Calculated properties

compound, functional, computed Eg [eV], measured
alpha-tin monoselenide, LDA, 0.47, "band gap 0.88 eV (polycrystal, 95% dense, UV-Vis-NIR reflectance)"